r2SCAN meta-GGA gives a thin film exposing the (010) face of PbInBa2P (about 10 Å thick (on the ordered crystal's own axes), with Al for the outermost In) a calculated band gap of 0.33 eV.
HSE06 hybrid DFT gives monoclinic ordered Hf0.5Ti0.5Zr4In [C2/m] a calculated band gap of 0.00 eV.
DFT-LDA gives monoclinic Al3Y2Si2(001) surface [C2/m] (6.4 Å film) a calculated band gap of 0.00 eV.
r2SCAN+D3(BJ) predicts that an ultrathin sheet of rhombohedral Sb2SSe2 [R3m] (2 layers) has a calculated band gap of 0.49 eV. As measured, Sb2SSe2 (alloy, Pnma) has a band gap of 1.25 eV (nanostructure, optical absorption).
r2SCAN50 predicts that RbLiSnCl6 [P312] has a calculated band gap of 7.52 eV.
r2SCAN meta-GGA predicts that rhombohedral Ir3Ru(10-10) surface [R-3m] (7.8 Å film) has a calculated band gap of 0.00 eV.
PBEsol+DMFT gives orthorhombic Ni3Co3GeSi5 [Pmm2] a calculated band gap of 0.00 eV.
HSE06 hybrid DFT predicts that monoclinic Pd8Pt2Rh(001) surface [C2/m] (17.7 Å film) has a calculated band gap of 0.00 eV.